perite (PbBiO2Cl) by optB86b-vdW -> lattice constant a 5.655 Å, lattice constant b 12.361 Å, lattice constant c 5.608 Å [experimental value: a = 5.627, b = 12.425, c = 5.575 Å (diffraction, on the paper's own axes)]
orthorhombic Ba3 Gd2 P4 S16 (Pbcn) by PBEsol -> formation energy -1.2 eV per atom
monoclinic Pt3 Ta1 (P21/m) by optB86b-vdW -> formation energy -0.7 eV per atom
Ni2SiO4 spinel by HSEsol -> lattice constant a 7.974 Å [experimental value: a = 8.045 Å (293 K, diffraction)]
RuO2 (Pa-3) by revPBE -> elastic constant C33 442 GPa, elastic constant C44 153 GPa, elastic constant C66 153 GPa [experimental value: C44 144 GPa (cubic Pa-3, Brillouin scattering)]
Li2In2SiS6 (Cc) by LDA -> computed least direct gap 2.01 eV [experimental value: band gap 3.61 eV]
trigonal Ge3 O11 Pb5 (P3) by r2SCAN+D3 -> elastic constant C33 95.2 GPa, elastic constant C44 21.7 GPa, elastic constant C66 22.2 GPa [experimental value: C33 93 GPa (298 K, ultrasonic pulse superposition), C44 22.4 GPa (298 K, ultrasonic pulse superposition), C66 21.1 GPa (298 K, ultrasonic)]
orthorhombic K3SbS4 by r2SCAN -> lattice constant a 10.723 Å, lattice constant b 11.382 Å, lattice constant c 7.721 Å [experimental value: a = 10.731, b = 11.279, c = 7.709 Å (powder, 295 K, synchrotron X-ray diffraction, on the paper's own axes)]
lawsonite (CaAl2Si2O7(OH)2·H2O) (Cmcm) by rVV10 -> volume 9 Å³ per atom [experimental value: volume 8.88 Å³/atom (295 K, diffraction)]
Ag7PbP3S12 (P21/c), on the r2SCAN structure by r2SCANh -> computed least direct gap 2.63 eV
Re3B (Cmcm) by r2SCANh -> lattice constant a 2.890 Å, lattice constant b 9.281 Å, lattice constant c 7.285 Å [experimental value: a = 2.89, b = 9.313, c = 7.258 Å (diffraction, on the paper's own axes)]
claudetite (As2O3) (P21/c) by HSE06 -> lattice constant a 4.624 Å, lattice constant b 14.187 Å, lattice constant c 7.013 Å, cell angle β 127.44 degrees [experimental value: a = 4.546, b = 13.001 Å (X-ray diffraction, on the paper's own axes)]
zincblende ZnS (F-43m) by revTPSS -> bulk modulus 72 GPa [experimental value: bulk modulus 77.6 GPa (zincblende)]
pyrochlore KOs2O6 by SCAN -> formation energy -1.3 eV per atom
orthorhombic F3 Mg1 Na1 (Pnma) by r2SCAN, Reuss's bound at 300 K -> bulk modulus 71 GPa [experimental value: bulk modulus 75.6 GPa (single crystal, Brillouin scattering)]
PbCl2-type BaBr2 by r2SCAN0 -> computed least direct gap 6.44 eV
trigonal Cl2 Cu3 H6 Mg1 O6 (P-3m1) by LDA -> longitudinal speed of sound 5.18 km/s, transverse speed of sound 2.88 km/s, Debye temperature 440 K
beryllonite (NaBePO4) by LDA -> lattice constant a 8.019 Å, lattice constant b 7.683 Å, lattice constant c 16.122 Å, cell angle β 119.77 degrees
monoclinic Cr1 O4 Pb1 (P21/c) by r2SCAN+D4 -> volume 15 Å³ per atom [experimental value: volume 14.62 Å³/atom (diffraction)]
PdSe (P42/mbc) by r2SCAN+D4 -> computed band gap 0.4 eV [experimental value: PdSe (P42/m): band gap 0.2 eV (thermal gap)]
orthorhombic Cl1 Cr1 O1 (Pmmn) by SCAN -> spin moment of Cr 2.42 μB
mohite (Cu2SnS3) by HSE06+D3 -> computed band gap 0.8 eV
tetragonal Mg3 N4 Si1 Sr1 (I41/a) by r2SCAN+D3 -> volume 12 Å³ per atom [experimental value: volume 12.40 Å³/atom (293 K, diffraction)]
rock-salt BaSe (Fm-3m) by PBEsol -> isotropic shear modulus 22.8 GPa, isotropic Young's modulus 57.6 GPa, isotropic Poisson's ratio 0.262, elastic constant C11 93.6 GPa, elastic constant C12 13.8 GPa, elastic constant C13 13.8 GPa